Computed values

Task: estimate the B3LYP result for Ti2AlN (No. 194).
Answer: lattice constant a 2.994 Å and lattice constant c 13.598 Å
In experiments on it, a = 2.987 Å (powder, X-ray diffraction).

Task: estimate the HSE06 result for hexagonal Mn5Si3 (P63/mcm).
Answer: volume 13.7 Å³ per atom
When it is measured, the volume is 12.38 Å³/atom (diffraction).

Q: What does BEEF-vdW give for ilmenite-type NiTiO3 (remark: in its own antiferromagnetic order)?
A: The net magnetic moment is 0.00 μB per atom.
In the lab, it shows a saturation moment per atom of 0.446 μB (in a saturating field, 1.5 K, pulsed-field magnetisation).

Task: estimate the PBE+D3 result for B11 TiAu (P4/nmm).
Answer: volume 16.4 Å³ per atom
When TiAu (Pm-3m) is measured, the volume is 17.23 Å³/atom (diffraction).